Simulation summary

LDA run on CuNi4GaSe8 (F-43m), +1.5% biaxial strain in the (110) plane finished: D(E) averaged from about 0.4 eV below to about 0.4 eV above EF = 0.590 states/eV per atom
GFN1-xTB (tight binding) run on TiMo₂NbS₈ (#156), under uniaxial strain of -1% in the [11̄00] direction finished: D(E) averaged from about 0.4 eV below to about 0.4 eV above EF = 0.426 states/eV per atom, energy difference ΔE with respect to the unstrained lattice = 0.583 meV atom⁻¹, uniaxial stress (tension positive) = -1.226 GPa
PBEsol run on Cu₃In₅Sn₃Sb (#38), under uniaxial strain of -0.8% in the [010] direction finished: D(E) averaged from about 0.4 eV below to about 0.4 eV above EF = 0.405 states/eV per atom, energy difference ΔE with respect to the unstrained lattice = 0.137 meV atom⁻¹, uniaxial stress (tension positive) = -0.205 GPa
LDA run on HfV2TaN4 (P3m1), on the lattice of HfTi2TaN4 finished: D(E) averaged from about 0.4 eV below to about 0.4 eV above EF = 0.492 states/eV per atom
r2SCAN run on PbSiGe₂ (#160) finished: D(E) averaged from about 0.4 eV below to about 0.4 eV above EF = 0.132 states/eV per atom
LDA run on Pt₃ZnO₄ (#223) finished: D(E) averaged from about 0.4 eV below to about 0.4 eV above EF = 0.264 states/eV per atom
PBE run on Ir3Ge7-type Mo₃Sb₇, at 2 GPa (remark: doubtful) finished: D(E) averaged from about 0.4 eV below to about 0.4 eV above EF = 0.720 states/eV per atom
r2SCAN+rVV10 run on Ga₃O₄ (#227) finished: D(E) averaged from about 0.4 eV below to about 0.4 eV above EF = 0.202 states/eV per atom
LAK run on L11 PdPt (R-3m) (remark: doubtful) finished: D(E) averaged from about 0.4 eV below to about 0.4 eV above EF = 1.445 states/eV per atom
PBE+D3(BJ) run on W3NbS4Te4 (Pm), +1.2% biaxial strain in the (010) plane finished: D(E) averaged from about 0.4 eV below to about 0.4 eV above EF = 0.344 states/eV per atom, energy difference ΔE with respect to the unstrained lattice = 1.737 meV atom⁻¹, average in-plane stress (σxx + σyy)/2 (tensile > 0) = 0.993 GPa
r2SCAN run on Ag5Pb2O6 (P-31m), +4.5% shear strain between [0001] and [11-20] finished: D(E) averaged from about 0.4 eV below to about 0.4 eV above EF = 0.097 states/eV per atom, energy difference ΔE with respect to the unstrained lattice = 0.891 meV atom⁻¹, shear stress = 0.409 GPa
PBEsol run on Ta₂NbWO₈ (#44) finished: D(E) averaged from about 0.4 eV below to about 0.4 eV above EF = 0.396 states/eV per atom, Hill shear modulus = 102.2 GPa, E_Hill = 272.3 GPa
PBE run on W₂Re₂S₃Se₅ (#156) finished: D(E) averaged from about 0.4 eV below to about 0.4 eV above EF = 0.447 states/eV per atom
LDA run on Ta2Pt2SSe7 (Pm), +2.25% biaxial strain in the (001) plane finished: D(E) averaged from about 0.4 eV below to about 0.4 eV above EF = 0.372 states/eV per atom
PBE run on Ta₃Nb₄C₇ (#12), lattice fixed to that of Ta₃Nb₄N₇ finished: D(E) averaged from about 0.4 eV below to about 0.4 eV above EF = 0.328 states/eV per atom
SCAN run on CrMoN2 (Cm), -1.2% biaxial strain in the (100) plane (remark: doubtful: the cells may differ in a second way, such as a distortion that only some of them made, so their differences needn't come from the stated change) finished: D(E) averaged from about 0.4 eV below to about 0.4 eV above EF = 0.456 states/eV per atom
PBEsol run on CoNi₃Si₄ (#26), +2.4% (001) biaxial strain, out-of-plane dimension fixed finished: D(E) averaged from about 0.4 eV below to about 0.4 eV above EF = 0.318 states/eV per atom, energy difference ΔE with respect to the unstrained lattice = 16.51 meV atom⁻¹, average in-plane stress (σxx + σyy)/2 (tensile > 0) = 8.778 GPa
r2SCAN+D3(BJ) run on WReS₄ (#11), at 1 GPa finished: D(E) averaged from about 0.4 eV below to about 0.4 eV above EF = 0.299 states/eV per atom
PBEsol run on PdSe (P42/m), -2% uniaxial strain along [100] finished: D(E) averaged from about 0.4 eV below to about 0.4 eV above EF = 0.224 states/eV per atom, energy difference ΔE with respect to the unstrained lattice = 1.684 meV atom⁻¹, uniaxial stress (tension positive) = -1.317 GPa
rVV10 run on GeBiGa3Te7 (P3m1), +1.5% biaxial strain in the (0001) plane (remark: doubtful: the average over energy may be far from the value at the Fermi level itself, and can even change the other way) finished: D(E) averaged from about 0.4 eV below to about 0.4 eV above EF = 0.477 states/eV per atom
PBEsol run on Pt8GeSi7 (Pm), -2.25% biaxial strain in the (010) plane, other dimensions held finished: D(E) averaged from about 0.4 eV below to about 0.4 eV above EF = 0.229 states/eV per atom, energy difference ΔE with respect to the unstrained lattice = 21.55 meV atom⁻¹, average in-plane stress (σxx + σyy)/2 (tensile > 0) = -10.48 GPa
RPBE run on Al₃O₄ (#74), at 6 GPa finished: D(E) averaged from about 0.4 eV below to about 0.4 eV above EF = 0.183 states/eV per atom
PBE run on Au₂PdInSn₄ (#31), at 0.5 GPa finished: D(E) averaged from about 0.4 eV below to about 0.4 eV above EF = 0.413 states/eV per atom
LDA run on Pu2C3-type Y₂C₃, (001) biaxial strain, ε = +0.75% finished: D(E) averaged from about 0.4 eV below to about 0.4 eV above EF = 0.353 states/eV per atom
vdW-DF-C09 run on Fe₉PtPd₂ (#123) finished: D(E) averaged from about 0.4 eV below to about 0.4 eV above EF = 1.136 states/eV per atom, spin polarization near the Fermi level = -48.95 %, maximum site-projected spin moment = 2.698 μB
PBE run on LiLaVO₄ (#129), without spin polarization (remark: doubtful) finished: D(E) averaged from about 0.4 eV below to about 0.4 eV above EF = 0.471 states/eV per atom
PBEsol run on MoP (#194), NiAs-type starting geometry finished: D(E) averaged from about 0.4 eV below to about 0.4 eV above EF = 0.408 states/eV per atom, structural energy difference relative to the P63/mmc form = 32.26 meV atom⁻¹
r2SCAN run on HfW₂TiO₈ (#47), (010) biaxial strain, ε = -0.8% finished: D(E) averaged from about 0.4 eV below to about 0.4 eV above EF = 0.562 states/eV per atom, energy difference ΔE with respect to the unstrained lattice = 2.786 meV atom⁻¹, average in-plane stress (σxx + σyy)/2 (tensile > 0) = -4.839 GPa
r2SCAN run on Fe₂PO₅ (#74) finished: D(E) averaged from about 0.4 eV below to about 0.4 eV above EF = 0.141 states/eV per atom, maximum site-projected spin moment = 3.899 μB [expt.: Fe2PO5 (Pnma): ordered moment = 4.22 μB (for Fe, the larger of two iron sites, at 12.1 K)]
PBEsol run on Ba₄Mg₂In₂Si₃Ge (#42), +1% [001] uniaxial strain, lateral dimensions fixed finished: D(E) averaged from about 0.4 eV below to about 0.4 eV above EF = 0.486 states/eV per atom, energy difference ΔE with respect to the unstrained lattice = 0.867 meV atom⁻¹, uniaxial stress (tension positive) = 0.935 GPa
GFN1-xTB (tight binding) run on HfSi₅C₄Ge₂ (#25) finished: D(E) averaged from about 0.4 eV below to about 0.4 eV above EF = 0.128 states/eV per atom
TPSS run on WTi₃O₈ (#12), (001) biaxial strain, ε = +2% finished: D(E) averaged from about 0.4 eV below to about 0.4 eV above EF = 0.492 states/eV per atom